Computed values

Within DFT-PBEsol, a (110) slab of zinc blende GaP [F-43m] (17.3 Å thick film) is found to have a theoretical E_gap of 1.0 eV. Experimentally, bulk GaP (F-43m) has a band gap of 2.24 eV (300 K).

Within DFT-PBEsol, Al1 Ga1 In1 O6 Sc1 [Cm] is found to have a theoretical E_gap of 2.9 eV.

Within DFT-PBE, a slab model of the (100) surface of Mo1 Nb1 (thickness ≈ 8 Å, Ta substituted for the outermost Mo) is found to have a theoretical E_gap of 0.0 eV.

A two-dimensional crystal of Hf1 S4 Sn3 Te4 was studied in DFT-PBEsol, where its theoretical E_gap equals 0.0 eV.

A two-dimensional crystal of alpha-GeSe [Pnma] (1 monolayer) was studied in GLLB-SC, where its theoretical E_gap equals 1.8 eV. In experiments on GeSe (Pnma), the band gap is 1.26 eV (nanostructure, 4 layers, diffuse reflectance).

Within DFT-HSE06, FeSbS [P21/c] is found to have a theoretical E_gap of 1.4 eV.

A two-dimensional crystal of Mo1 Se1 Te1 [P-3m1] (1 monolayer) was studied in HSE06@PBE, where its theoretical E_gap equals 1.8 eV.

Ba2TiNbO6 [P4/mmm] was studied in rSCAN, where its theoretical E_gap equals 0.0 eV.

Within WC, a (111) slab of fluorite-type CoSi2 (18.6 Å thick film) is found to have a theoretical E_gap of 0.0 eV.

Within HSE06@PBE, ordered Cs0.5Rb0.5CdF3 [Fm-3m] is found to have a theoretical E_gap of 5.1 eV.

Within HSE06@PBE, the (11-20) surface of Cs2HF [R-3m] (4.4 Å film) is found to have a theoretical E_gap of 3.2 eV.

The (010) surface of HfRuTiN3 [Imm2] (8.3 Å film) was studied in rev-vdW-DF2 (remark: doubtful: the gap is so narrow that the bands may be crossed or inverted), where its theoretical E_gap equals 0.1 eV.

Ge2 Hf1 N8 Si3 [Pm] was studied in DFT-HSE06, where its theoretical E_gap equals 3.9 eV.

A (10-10) slab of cinnabar CdTe [P3_121] (13.1 Å thick film) was studied in DFT-PBEsol, where its theoretical E_gap equals 0.6 eV. In experiments on bulk CdTe (cubic, F-43m), the band gap is 1.45 eV.

Within DFT-PBE, a (110) slab of Al2 Co1 Pt1 Ru2 [P4mm] (6.2 Å thick film) is found to have a theoretical E_gap of 0.0 eV.

L10 CuPd [P4/mmm] was studied in DFT-PBEsol, where its theoretical E_gap equals 0.0 eV. As measured, CuPd (Pm-3m) has a band gap of 0 eV (metallic, no gap).

ordered Bi2Se1.5Te1.5 [C2/m] was studied in DFT-PBEsol (remark: doubtful: the gap is so narrow that the bands may be crossed or inverted), where its theoretical E_gap equals 0.1 eV.

A (10-10) slab of Cd3 S2 Se3 Te1 Zn3 [P31m] (6.3 Å thick film) was studied in DFT (LDA), where its theoretical E_gap equals 2.1 eV.

The (11-20) surface of MgZnO2 [P-6m2] (3.5 Å film) was studied in GLLB-SC, where its theoretical E_gap equals 3.8 eV. Experiment gives Mg0.5Zn0.5O (alloy) a band gap of 4.5 eV (film, metastable solid solution).

ordered Sn0.5Si0.5O2 [P2] was studied in r²SCAN+rVV10, where its theoretical E_gap equals 3.3 eV.

Within DFT-PBE, a (11-20) slab of ordered AlP0.25As0.5Sb0.25 [P3m1] (6.1 Å thick film) is found to have a theoretical E_gap of 0.7 eV.

Ga1 N3 Y2 [R3] was studied in PBE0@PBE, where its theoretical E_gap equals 3.4 eV.

A (110) film of LiAg (about 13 Å thick, with Ti for the outermost Li) was studied in DFT-PBE, where its theoretical E_gap equals 0.0 eV.

The (001) surface of CdO [Fm-3m] (20.9 Å film) was studied in PW91, where its theoretical E_gap equals 0.0 eV. In the lab, bulk CdO (Fm-3m) shows an optical gap of 2.5 eV (direct).

Within PBE+D3(BJ), a two-dimensional crystal of Bi1 I1 Te1 [P3m1] (3L) is found to have a theoretical E_gap of 0.9 eV. In experiments on bulk Bi1 I1 Te1 (P3m1), the optical gap is 0.45 eV (295 K, indirect edge, includes energy of participating phonon, absorption edge).

A (010) slab of orthorhombic MgSiN2 (16.2 Å thick film) was studied in DFT-HSE06, where its theoretical E_gap equals 4.3 eV. In the lab, bulk MgSiN2 (wurtzite-type superstructure, orthorhombic, Pna21) shows a band gap of 5.6 eV (powder, X-ray absorption and emission spectroscopy).

A (001) slab of Co1 Ni1 Si4 [C2/m] (12.8 Å thick film) was studied in DFT (LDA), where its theoretical E_gap equals 0.0 eV.

Within LAK, a (100) slab of ordered Cd0.4Hg0.6Se0.2Te0.8 [Imm2] (4.6 Å thick film) is found to have a theoretical E_gap of 1.7 eV.

Within HSE06@PBE, a (11-20) slab of 2H-AlN (4.7 Å thick film) is found to have a theoretical E_gap of 3.3 eV. When bulk AlN (2H wurtzite, P63mc) is measured, the band gap is 6.3 eV (direct).

polar corundum GaFeO3 was studied in SCAN (remark: not the ground state), where its theoretical E_gap equals 1.1 eV. In experiments on GaFeO3 (rhombohedral, R3c), the band gap is 2.26 eV (film, nanostructure, UV-vis absorption).

Within HSE06@PBE, In6P5As [R3] is found to have a theoretical E_gap of 0.9 eV.

Within DFT-PBEsol, a (110) slab of CsCl-type TiRu (10.8 Å thick film) is found to have a theoretical E_gap of 0.0 eV. When bulk TiRu (B2, Pm-3m) is measured, the band gap is 0 eV (a metal, no gap).